Within DFT-r2SCAN, the (2 1 2) facet of NiCd3 (P42/mnm) (NM calculation) is found to have a specific surface energy of 0.94 J/m².

When MoTe2 (P63/mmc) is measured, the band gap is 0.83 eV (2H hexagonal). 2H-MoTe2 (P63/mmc) was studied in HSE06, with r2SCAN's spin-orbit correction, where its calculated band-gap energy (E_g) in the PV cell equals 1.17 eV.

The (001) surface of MnOs (Pmma) was studied in DFT-r2SCAN, where its specific surface energy equals 2.43 J/m².

Within DFT-r2SCAN, lacroixite (NaAl(PO4)F) is found to have an E_form of -2.94 eV atom⁻¹.